* ilmenite-type cadmium metastannate, under uniaxial strain of +1.5% in the [11-20] direction: evGW0@r2SCAN calculated E_g (direct) 2.704 eV; vs measured: unstrained CdSnO3 (ilmenite, R-3): band gap = 3.07 eV
* SiGeO4 (P21212, #18): DD-RSH-CAM calculated E_g (direct) 7.351 eV
* ScSb3Se2Te4 (R3m, #160): HSE06 hybrid DFT calculated E_g (direct) 0.476 eV
* BiSbSeTe2 (C2/m, #12): r2SCAN+D4 calculated E_g (direct) 0.359 eV
* CdZn2Se3 (P3m1), at 1.5 GPa: HSE06 hybrid DFT calculated E_g (direct) 1.861 eV
* Hf2Ru3Sn (P-3m1, #164): r2SCAN-L calculated E_g (direct) 0.378 eV
* Zr3S3Se2Te (Cm), +0.75% biaxial strain in the (001) plane: HSE06+D3(BJ) calculated E_g (direct) 0.856 eV
* MgZnSe2 (P3m1, #156), under uniaxial strain of -1% in the [0001] direction: SCAN calculated E_g (direct) 2.185 eV
* CdHgZn5S7 (R3m, #160): CAM-B3LYP calculated E_g (direct) 4.586 eV
* rutile hafnium oxide (P42/mnm, #136): TM calculated E_g (direct) 3.983 eV; vs measured: HfO2 (monoclinic, P21/c): smallest direct gap = 5.61 eV (powder, 300 K, diffuse reflectance)
* aluminum arsenide (Pa-3, #205), at the lattice parameters of GaAs: HSE06 hybrid DFT calculated E_g (direct) 1.027 eV; vs measured: unstrained AlAs (zincblende, F-43m): smallest direct gap = 2.95 eV (300 K)
* α-platinum dioxide (P63mc, #186), -2% isotropic strain within the (0001) plane: evGW@r2SCAN calculated E_g (direct) 3.844 eV
* LiLuNiSn (F-43m, #216): mBJ calculated E_g (direct) 0.819 eV
* GeSi4 (C2/m): HSE06 hybrid DFT calculated E_g (direct) 1.522 eV
* AgPN2 (I-42d, #122): HSE06 hybrid DFT calculated E_g (direct) 4.181 eV
* NiSnSeS2 (C2/m, #12): HSE06 hybrid DFT calculated E_g (direct) 2.073 eV